DFT results

In experiments on YZnAsO (P4/nmm), the band gap is 1.9 eV (optical). According to DFT-r2SCAN, tetragonal YZnAsO (No. 129) has a theoretical band gap of 1.6 eV.
At the DFT-HSE06 level, PbNb2O6 (C2/c) shows a theoretical band gap of 4.0 eV.